ordered CdS0.25Se0.75 (Cmmm, orthorhombic) / DFT (PBEsol) / cell volume per atom 21.5 Å^3/atom
C38H40Cl6N6O2S2 (P-1, triclinic), at 2 GPa / PET-OMAD-S+D3(BJ) (machine-learned potential) / cell volume per atom 9.1 Å^3/atom [measured: C38H40Cl6N6O2S2 (P-1) at ambient pressure: volume = 11.05 Å³/atom (173 K, diffraction)]
Rb2AgHoF6 (I4/m, tetragonal) / DFT (PBEsol) / cell volume per atom 18.1 Å^3/atom
black orthorhombic CsPbI3, +0.75% biaxial strain in the (001) plane / SevenNet-0 (machine-learned potential) / cell volume per atom 49.9 Å^3/atom [measured: unstrained CsPbI3 (Pnma): volume = 44.51 Å³/atom (295 K, diffraction)]
Hf5Os4Co (P4/mmm, tetragonal), +3% biaxial strain in the (001) plane / SevenNet-l3i5 (machine-learned potential) / cell volume per atom 17.4 Å^3/atom
FeMoSe4 (P2/c, monoclinic) / DFT (r2SCAN) / cell volume per atom 18.4 Å^3/atom
MgHfRh4Zn2 (P4/mmm, tetragonal), P4/mmm order with 33% unlike pairs / MACE-MPA-0 (machine-learned potential) / cell volume per atom 14.9 Å^3/atom
MnCo2In (Fm-3m, cubic) / OFR2 / cell volume per atom 12.8 Å^3/atom